monoclinic ZnC4H4Se4 [C2] | PET-MAD-S 1.6 (machine-learned potential) | volume: 18.8 Å³/atom
hexagonal InTi2 [P6_3/mmc] | AM05 | volume: 17.9 Å³/atom
orthorhombic AgHf2LiPd2 [Amm2] | r²SCAN | volume: 17.2 Å³/atom
Sn2Si8GeC [Cm] | HSE06 | volume: 20.6 Å³/atom
Si5C3 [I-42m] | SevenNet-l3i5 (machine-learned potential) | volume: 12.7 Å³/atom
Gd3KNa2S6 [C2/m] | PBEsol | volume: 23.8 Å³/atom
fergusonite lutetium tantalate [C2/c] | HSE06 | volume: 11.9 Å³/atom [experiment: LuTaO4 (P2/c): volume = 11.92 Å³/atom (diffraction)]
tetragonal AgHf4Rh [P4/mmm] | LDA | volume: 18.5 Å³/atom
trigonal GePb2Se2Te [P3m1] | MACE-MPA-0 (machine-learned potential) | volume: 29.6 Å³/atom
SiGe7 [P-4m2], at 8 GPa | HSE06 | volume: 20.7 Å³/atom
tetragonal CNZr2 [P4mm] | PBEsol | volume: 12.3 Å³/atom
Sr3STe2 [I4/mmm] | r²SCAN | volume: 34.5 Å³/atom